We ran r2SCAN meta-GGA on rock-salt NpAs and found that its volume is 26 Å³ per atom. Experiment gives it a volume of 24.67 Å³/atom (diffraction).
When tetragonal Ag2SrSi2 [I4/mmm, #139] is calculated with r2SCAN meta-GGA (remark: without LO-TO splitting), the top optical phonon is 403 cm⁻¹.